Computed values

[DFT-PBEsol] trigonal intermetallic AuCuSn2 (P-3m1, No. 164), uniaxial strain ε = -1.2% along [0001]: strain averaged over the two transverse directions = 0.353 %
[PET-OMat-S (machine-learned potential)] TiZrSe4 (R-3m), at 10 GPa: cell volume per atom = 18.9 Å3/atom [experimental value: TiZrSe4 (P2/m) at ambient pressure: volume 23.13 Å³/atom (diffraction)]
[SevenNet-l3i5 (machine-learned potential)] Hf4CdSnC2 (P-6m2): lowest optical phonon frequency at Γ (imaginary shown as negative) = 35.17 cm⁻¹
[PET-OMat-S (machine-learned potential)] hexagonal intermetallic HfZr (P-6m2, No. 187): cell volume per atom = 22.9 Å3/atom
[DFT-PBEsol] vanadium tungsten selenide VWSe4, sheet, in-plane ε_xx = ε_yy = +4%: mean nearest-neighbour (NN) spacing = 2.512 angstrom, z_max − z_min of the atomic positions = 3.177 angstrom, minimum first-shell distance around Se = 2.495 angstrom, largest Se–ligand distance in the first coordination shell = 2.544 angstrom
[PET-OMat-S (machine-learned potential)] hexagonal intermetallic Cu4In (P-6m2, No. 187): enthalpy of formation = 0.22 eV/atom
[GFN1-xTB (tight binding)] trigonal lithium molybdenum sulfide LiMo3S6 (P-3m1, No. 164) (remark: without LO-TO splitting): highest Γ-point phonon frequency = 386 cm⁻¹
[PBE+U] orthorhombic strontium nickel oxide Sr3Ni2O5 (Immm, No. 71), biaxially strained by -1.2% in the (100) plane (remark: doubtful): D(E) averaged from about 0.2 eV below to about 0.2 eV above E_F = 0.228 states/eV per atom, near-E_F spin polarization = 12.02 %